Simulation summary

Crystal	Symmetry	Theory	Remark	Result	experiment
SiSn	Imm2	SevenNet-0 (machine-learned potential)	-	Hill shear modulus 16.81 GPa; Hill Young's modulus EH 45.73 GPa; polycrystalline Poisson's ratio ν (Hill average) 0.360; estimated Vickers hardness (empirical correlation) 2.539 GPa; polycrystalline P-wave velocity 4.148 km/s; polycrystalline transverse sound velocity 1.940 km/s	-
Ga7 In1 Sb8	P3m1	PET-MAD-S 1.6+D3(BJ) (machine-learned potential)	-	Hill shear modulus 28.75 GPa; Hill Young's modulus EH 72.38 GPa; elastic stiffness c11 91.96 GPa; elastic stiffness c12 33.24 GPa; elastic stiffness c13 22.61 GPa; elastic stiffness c33 109.4 GPa	-
Ag1 Al2 Ni1 Ru1	I4mm	MACE-MPA-0 (machine-learned potential)	-	Hill shear modulus 38.87 GPa; Hill Young's modulus EH 103.7 GPa; elastic stiffness c11 120.7 GPa; elastic stiffness c12 105.3 GPa; elastic stiffness c13 84.59 GPa; elastic stiffness c33 149.8 GPa	-
wurtzite indium(III) nitride	-	WC	doubtful	Hill shear modulus 46.03 GPa; Hill Young's modulus EH 122.6 GPa; elastic stiffness c11 193.9 GPa; elastic stiffness c12 99.84 GPa; elastic stiffness c13 80.44 GPa; elastic stiffness c33 189.6 GPa	C12 = 104 GPa (298 K); InN (P63mc): C11 = 225 GPa (film, grazing-incidence inelastic x-ray scattering), C13 = 108 GPa (film, grazing-incidence inelastic x-ray scattering), C33 = 265 GPa (film, grazing-incidence inelastic x-ray scattering)
Co1 Ge2 Pd1 Pt2 Si2	Pm	MACE-MPA-0 (machine-learned potential)	-	Hill shear modulus 59.93 GPa; Hill Young's modulus EH 159.9 GPa	-
ZnGaAlSe4	I-4	PET-OMat-S+D3(BJ) (machine-learned potential)	-	Hill shear modulus 27.32 GPa; Hill Young's modulus EH 67.72 GPa; elastic stiffness c11 63.22 GPa; elastic stiffness c12 30.45 GPa; elastic stiffness c13 33.53 GPa; elastic stiffness c33 69.34 GPa	-
KV2O5	Pmmn	GGA-PBEsol	-	Hill shear modulus 29.24 GPa; Hill Young's modulus EH 71.63 GPa; highest spin moment of any atom 0.358 μB; polycrystalline Poisson's ratio ν (Hill average) 0.225; polycrystalline P-wave velocity 5.065 km/s; polycrystalline transverse sound velocity 3.019 km/s	-
Lu2NbVO8	I-4	SevenNet-0 (machine-learned potential)	-	Hill shear modulus 35.42 GPa; Hill Young's modulus EH 98.21 GPa; elastic stiffness c11 241.4 GPa; elastic stiffness c12 134.4 GPa; elastic stiffness c13 88.78 GPa; elastic stiffness c33 206.2 GPa	-
barium disulfide (BaS2)	C2/c	GGA-PBE	-	Hill shear modulus 13.81 GPa; Hill Young's modulus EH 36.57 GPa; polycrystalline Poisson's ratio ν (Hill average) 0.324; polycrystalline P-wave velocity 3.776 km/s; polycrystalline transverse sound velocity 1.926 km/s; Debye characteristic temperature from elastic data 206.9 K	-
Al1 Co1 Cu1	P3m1	PET-OMat-S (machine-learned potential)	-	Hill shear modulus 52.29 GPa; Hill Young's modulus EH 138.7 GPa; elastic stiffness c11 210.6 GPa; elastic stiffness c12 100.2 GPa; elastic stiffness c13 78.81 GPa; elastic stiffness c33 260.8 GPa	-
Rb3Y2P3	R-3m	PET-OMAD-S (machine-learned potential)	-	Hill shear modulus 5.57 GPa; Hill Young's modulus EH 15.36 GPa; elastic stiffness c11 44.60 GPa; elastic stiffness c12 24.08 GPa; elastic stiffness c13 8.81 GPa; elastic stiffness c33 27.98 GPa	-
Cl1 I1 Li6 O2	P4/mmm	MACE-MPA-0 (machine-learned potential)	-	Hill shear modulus 29.53 GPa; Hill Young's modulus EH 72.38 GPa; elastic stiffness c11 78.02 GPa; elastic stiffness c12 35.98 GPa; elastic stiffness c13 28.70 GPa; elastic stiffness c33 58.85 GPa	-
Co1 Ni2 Pt1 Si8	P4mm	PET-OMat-S (machine-learned potential)	-	Hill shear modulus 41.22 GPa; Hill Young's modulus EH 113.1 GPa; elastic stiffness c11 215.8 GPa; elastic stiffness c12 94.24 GPa; elastic stiffness c13 126.8 GPa; elastic stiffness c33 196.0 GPa	-
Ge1 Si4 Sn1	Cm	MACE-MPA-0 (machine-learned potential)	-	Hill shear modulus 27.59 GPa; Hill Young's modulus EH 71.62 GPa; polycrystalline Poisson's ratio ν (Hill average) 0.298; estimated Vickers hardness (empirical correlation) 4.167 GPa; polycrystalline P-wave velocity 5.310 km/s; polycrystalline transverse sound velocity 2.850 km/s	-
Sc2GeSnO7	Cm	MACE-MPA-0 (machine-learned potential)	-	Hill shear modulus 43.08 GPa; Hill Young's modulus EH 115.1 GPa; polycrystalline Poisson's ratio ν (Hill average) 0.336; polycrystalline P-wave velocity 6.369 km/s; polycrystalline transverse sound velocity 3.165 km/s; Debye characteristic temperature from elastic data 440.8 K	-
Al3 As1 Sb2	P3m1	MACE-MPA-0 (machine-learned potential)	-	Hill shear modulus 26.25 GPa; Hill Young's modulus EH 68.26 GPa; elastic stiffness c11 95.64 GPa; elastic stiffness c12 37.67 GPa; elastic stiffness c13 35.10 GPa; elastic stiffness c33 105.4 GPa	-